Calculated properties

Compound; Space group; Case; Theory; Result; observed
Na; P63/mmc; -; PBEsol; "crystallographic density D_x 1.049 g/cm3; mean nearest-neighbour distance 3.685 Å; length of lattice vector a 3.685 Å; unit-cell parameter c 6.192 Å; min. NN distance for Na 3.685 Å"; density = 1.009 g/cm³ (hcp, 5 K, X-ray), a = 3.767, c = 6.154 Å (hcp A3, below 51 K)
Nb; Im-3m; +1.5% biaxial strain in the (001) plane; PBEsol; "crystallographic density D_x 8.676 g/cm3; mean nearest-neighbour distance 2.849 Å; minimum first-shell distance around Nb 2.849 Å; maximum first-shell Nb–neighbour separation r_max 2.849 Å; out-of-plane strain ε_⊥ for the (001) orientation -1.653 %"; unstrained Nb (bc cubic, Im-3m): density = 8.57 g/cm³ (293 K)
MgCdGe2O6; #146; -; PBEsol; "crystallographic density D_x 5.944 g/cm3; mean nearest-neighbour distance 1.933 Å; length of lattice vector a 5.061 Å; unit-cell parameter c 14.28 Å; average bond length from Cd to its 6 closest atoms 2.309 Å; average bond length from Mg to its 6 closest atoms 2.134 Å"; -
IrPd; P4/mmm; -; PBEsol; "crystallographic density D_x 17.42 g/cm3; mean nearest-neighbour distance 2.718 Å; average bond length from Pd to its 12 closest atoms 2.720 Å; average bond length from Ir to its 12 closest atoms 2.720 Å"; -
TaN; P63/mmc; -; PBEsol; "crystallographic density D_x 15.47 g/cm3; mean nearest-neighbour distance 2.198 Å; length of lattice vector a 2.945 Å; unit-cell parameter c 5.574 Å; mean bond length between the Ta site and its 6 nearest neighbours 2.198 Å"; "a = 3.048, c = 4.918 Å (diffraction); TaN (hexagonal, P-62m): density = 14.36 g/cm³ (theoretical density)"
KNa3I4; #221; -; PBEsol; "crystallographic density D_x 3.583 g/cm3; mean nearest-neighbour distance 3.292 Å; length of lattice vector a 6.584 Å; average bond length from Na to its 6 closest atoms 3.292 Å; average bond length from K to its 6 closest atoms 3.292 Å"; -
MoCoRhCu; #119; -; PBEsol; "crystallographic density D_x 10.67 g/cm3; mean nearest-neighbour distance 2.574 Å; length of lattice vector a 3.640 Å; unit-cell parameter c 7.547 Å; mean bond length between the Rh site and its 12 nearest neighbours 2.605 Å"; -
RhCuAg2; #123; -; PBEsol; "crystallographic density D_x 10.93 g/cm3; mean nearest-neighbour distance 2.695 Å; length of lattice vector a 2.717 Å; unit-cell parameter c 7.867 Å; mean bond length between the Ag site and its 8 nearest neighbours 2.702 Å"; -
CdHgSe2; #160; -; PBEsol; "crystallographic density D_x 6.829 g/cm3; mean nearest-neighbour distance 2.646 Å; length of lattice vector a 4.331 Å; unit-cell parameter c 21.15 Å; mean bond length between the Hg site and its 4 nearest neighbours 2.657 Å"; -
WZ GaAs; -; -; PBEsol; "crystallographic density D_x 5.292 g/cm3; mean nearest-neighbour distance 2.449 Å; length of lattice vector a 3.991 Å; unit-cell parameter c 6.580 Å; mean bond length between the As site and its 4 nearest neighbours 2.452 Å"; "a = 3.989, c = 6.564 Å (powder); GaAs (cubic, F-43m): density = 5.3 g/cm³ (single crystal)"
antifluorite Li2Se; Fm-3m; +0.8% uniaxial strain along [001]; PBEsol; "crystallographic density D_x 2.919 g/cm3; mean nearest-neighbour distance 2.579 Å; minimum first-shell distance around Se 2.579 Å; maximum first-shell Se–neighbour separation r_max 2.579 Å; average transverse strain -0.170 %"; unstrained Li2Se (Fm-3m): density = 2.91 g/cm³
LiPGeO4; #82; -; PBEsol; "crystallographic density D_x 3.072 g/cm3; mean nearest-neighbour distance 1.711 Å; length of lattice vector a 5.080 Å; unit-cell parameter c 7.310 Å; mean bond length between the P site and its 4 nearest neighbours 1.555 Å"; -
Ga3P2N; #119; -; PBEsol; "crystallographic density D_x 4.687 g/cm3; mean nearest-neighbour distance 2.186 Å; length of lattice vector a 3.644 Å; unit-cell parameter c 15.21 Å; mean bond length between the N site and its 4 nearest neighbours 2.068 Å"; -
CsRb2I3; #164; -; PBEsol; "crystallographic density D_x 4.406 g/cm3; mean nearest-neighbour distance 3.790 Å; length of lattice vector a 6.231 Å; unit-cell parameter c 7.673 Å; average bond length from Cs to its 8 closest atoms 3.837 Å; average bond length from Rb to its 8 closest atoms 3.816 Å"; -
Ta3TiC4; #65; -; PBEsol; "crystallographic density D_x 12.39 g/cm3; mean nearest-neighbour distance 2.196 Å; length of lattice vector a 6.226 Å; b 8.821 Å; unit-cell parameter c 3.118 Å; mean bond length between the Ti site and its 6 nearest neighbours 2.190 Å"; -
collapsed tetragonal CaFe2As2; -; -; PBEsol; "crystallographic density D_x 6.341 g/cm3; mean nearest-neighbour distance 2.448 Å; average bond length from Ca to its 16 closest atoms 3.167 Å"; -
TiSi; Fm-3m; -; PBEsol; "crystallographic density D_x 3.944 g/cm3; mean nearest-neighbour distance 2.519 Å; length of lattice vector a 5.039 Å; mean bond length between the Si site and its 6 nearest neighbours 2.519 Å"; TiSi (Pnma): density = 4.21 g/cm³ (X-ray)
K2Pt; #225; -; PBEsol; "crystallographic density D_x 4.327 g/cm3; mean nearest-neighbour distance 3.241 Å; length of lattice vector a 7.486 Å; mean bond length between the Pt site and its 8 nearest neighbours 3.241 Å"; -
V; Im-3m; -; PBEsol; "crystallographic density D_x 6.527 g/cm3; mean nearest-neighbour distance 2.563 Å; length of lattice vector a 2.959 Å; mean bond length between the V site and its 8 nearest neighbours 2.563 Å"; density = 6100 kg/m³ (at STP), a = 3.03 Å (bcc)
AgRh3; Pm-3m; -; PBEsol; "crystallographic density D_x 12.15 g/cm3; mean nearest-neighbour distance 2.720 Å; length of lattice vector a 3.847 Å; average bond length from Rh to its 12 closest atoms 2.720 Å; average bond length from Ag to its 12 closest atoms 2.720 Å"; -
TaSiC2; #115; -; r2SCAN; "crystallographic density D_x 7.837 g/cm3; mean nearest-neighbour distance 1.969 Å; length of lattice vector a 3.222 Å; unit-cell parameter c 4.757 Å; mean bond length between the Ta site and its 4 nearest neighbours 2.076 Å"; -
HfTa2C3; P-3m1; -; PBEsol; "crystallographic density D_x 14.09 g/cm3; mean nearest-neighbour distance 2.237 Å; length of lattice vector a 3.175 Å; unit-cell parameter c 7.779 Å; mean bond length between the Hf site and its 6 nearest neighbours 2.282 Å"; -
In2NP; #115; -; r2SCAN; "crystallographic density D_x 5.632 g/cm3; mean nearest-neighbour distance 2.304 Å; length of lattice vector a 3.863 Å; unit-cell parameter c 5.425 Å; mean bond length between the P site and its 4 nearest neighbours 2.495 Å"; -
YRu2Si2; #139; -; PBEsol; "crystallographic density D_x 7.090 g/cm3; mean nearest-neighbour distance 2.515 Å; length of lattice vector a 4.138 Å; unit-cell parameter c 9.499 Å; mean bond length between the Y site and its 18 nearest neighbours 3.203 Å"; a = 4.158, c = 9.546 Å (ThCr2Si2-type body-centered tetragonal, quoted experimental structure)